CuO4Ru in #30 was studied in r2SCAN (remark: doubtful: a missing or small moment may come from starting with too little spin, or none), where its electronic DOS in a window of about ±0.4 eV centered on the Fermi energy equals 0.541 states/eV per atom. Within PBEsol, Ti2MoSb in P4/mmm is found to have an electronic DOS in a window of about ±0.2 eV centered on the Fermi energy of 0.817 states/eV per atom, a mean Fermi speed of 3.055 10⁵ m/s, a G_VRH of 68.28 GPa, an isotropic Young's modulus in the Voigt–Reuss–Hill (VRH) scheme of 179.0 GPa, a C11 of 227.9 GPa and a C12 of 132.4 GPa. Within rVV10, PbZnSeTe in P3m1 is found to have a G_VRH of 10.36 GPa, an isotropic Young's modulus in the Voigt–Reuss–Hill (VRH) scheme of 27.44 GPa, a C11 of 58.71 GPa, a C12 of 25.06 GPa, a C13 of 13.72 GPa and a C33 of 29.67 GPa. Within LAK, the v_O (q = 0) defect (site 4 of 6) in CO8Rb3V in #8 (26-atom host supercell, chemical potentials taken from the elemental phases) (remark: doubtful: it includes the strain energy of another functional's geometry) is found to have a defect formation enthalpy ΔHf of 4.65 eV. Pt4Cu5Ge in P-1 was studied in r2SCAN, where its E_form equals -0.24 eV per atom. The Ru_Fe defect (site 3 of 4) in Fe9MnPt2 in #123 (1 in every 36 substituted) was studied in PBEsol (remark: doubtful), where its electronic DOS in a window of about ±0.4 eV centered on the Fermi energy equals 1.221 states/eV per atom, its near-EF spin polarization equals -11.85 %, its M_tot per cell equals 60.34 μ_B and its largest local magnetic moment (spin contribution) equals 2.582 μ_B. an As4Ba3In2(010) slab in #12 (8.8 Å thick layer) was studied in HSE06, where its EA equals 3.05 eV. Within BLYP, an ordered CdSe0.5Te0.5(100) slab in #31 (8.9 Å thick layer) is found to have a specific surface energy of 0.19 J/m². As substituting for O (site 1 of 2) in Al2O3 in Pbcn (1 in 24) was studied in HSE06, where its a-axis lattice constant equals 7.298 angstrom, its b-axis length equals 4.888 angstrom, its c-axis lattice parameter equals 4.961 angstrom, its mean dopant-site bond length (CN = 4) equals 2.324 angstrom and its per-atom volume change ΔV/V0 equals 6.920 %. Within r2SCAN+SOC, the In_Y defect in O6ScY3 in #148 (1 in every 12 substituted) (remark: doubtful: it includes the strain energy of another functional's geometry) is found to have a substitutional energy of 5.48 eV. Within rSCAN, SrIrO3 in P63mc is found to have an electronic DOS in a window of about ±0.4 eV centered on the Fermi energy of 0.420 states/eV per atom. Within HSE06+D3(BJ), a two-dimensional (2D) nanosheet of Br2S2Zr in #2 (layer count 1) is found to have an EA of 4.28 eV. F18Ga3Nb2V in #2 was studied in r2SCAN (remark: doubtful), where its conduction-band effective mass equals 4.41 m₀. Within TASK, HfS3 in #11 is found to have a calculated largest Eg near the Fermi energy of 1.964 eV and a calculated HOMO-LUMO gap of 1.964 eV. As measured, it has a band gap of 2.45 eV (monoclinic P2_1/m, single crystal, UV-VIS absorption). CN2Nb2W in #187 was studied in PBEsol, where its bulk elastic modulus equals 339 GPa. A (100) film of BaAgSb (about 7 Å thick (on the ordered crystal's own axes)) was studied in PBEsol, where its a-axis lattice constant equals 4.723 angstrom, its b-axis length equals 16.51 angstrom, its mean distance to the closest neighbouring atom equals 2.926 angstrom and its separation of the outermost nuclei along the surface normal equals 5.035 angstrom. Within PBEsol, a thin film exposing the (10-10) face of AsHfRh (thickness ≈ 11 Å, indices referred to the ordered cell, Cr substituted for the outermost Hf) is found to have a net magnetic moment μ of 0.35 μ_B/atom. Within r2SCAN+SOC, a Mo3Ti(110) slab in #225 (6.6 Å thick layer) is found to have an electronic DOS in a window of about ±0.2 eV centered on the Fermi energy of 1.109 states/eV per atom. Within r2SCAN-L, Ga substituting for Ti in TiCr2 in Fd-3m (1 in 8) is found to have an electronic DOS in a window of about ±0.4 eV centered on the Fermi energy of 0.786 states/eV per atom. AsIn in #136 was studied in HSEsol, where its calculated smallest direct gap equals 0.396 eV. In the lab, AsIn (F-43m) shows a band gap of 0.36 eV. Within HISS, the (001) surface of Al2V2O7 in C2/c (14.5 Å film) is found to have a calculated Eg of 2.91 eV. MoSeTe3Ti in #156 was studied in LAK, where its electronic DOS in a window of about ±0.4 eV centered on the Fermi energy equals 0.326 states/eV per atom. Within r2SCAN+rVV10, the V_Mg (q = 0) defect in CaMg2S3 in #71 (cell size N_atoms = 30) (remark: doubtful: the moment doesn't fit the electron count, so bands are partly filled on this k-mesh) is found to have a M_tot per cell of 1.482 μ_B and a largest local magnetic moment (spin contribution) of 0.234 μ_B. Within HSE06, CGa3N3Si in #6 is found to have a calculated largest Eg near the Fermi energy of 3.882 eV and a calculated HOMO-LUMO gap of 3.882 eV. A two-dimensional (2D) nanosheet of AlInS3 in #36 (layer count 1) was studied in LDA, where its IP equals 6.92 eV. a Ge2Pd6S(10-10) slab in #189 (6.0 Å thick layer) was studied in PET-OMat-S (machine-learned potential), where its specific surface energy equals 1.24 J/m². Within r2SCAN, a thin film exposing the (110) face of NbRu3Ti2 (~9 Å thick ({110} of the parent cubic lattice), outermost Ru replaced by Ir) is found to have an electronic DOS in a window of about ±0.2 eV centered on the Fermi energy of 0.477 states/eV per atom. Within GAM, Al4CoCuNiPt in #107 is found to have an electronic DOS in a window of about ±0.4 eV centered on the Fermi energy of 0.340 states/eV per atom, a near-EF spin polarization of -10.91 % and a largest local magnetic moment (spin contribution) of 1.056 μ_B. a NiSb2(001) slab in #205 (6.2 Å thick layer) was studied in BEEF-vdW (remark: doubtful: it includes the strain energy of another functional's geometry), where its specific surface energy equals 0.66 J/m². Within PBEsol, the As_P defect in BaPPt2 in #141 (1 in every 8 substituted) is found to have a substitutional energy of 0.62 eV. Within HSE06, an AlCuPd2(100) slab in #139 (8.0 Å thick layer) is found to have a WF of 4.54 eV. a GaPd2RhSc4(10-10) slab in #166 (5.3 Å thick layer) was studied in HISS (remark: doubtful: it includes the strain energy of another functional's geometry), where its specific surface energy equals 1.54 J/m².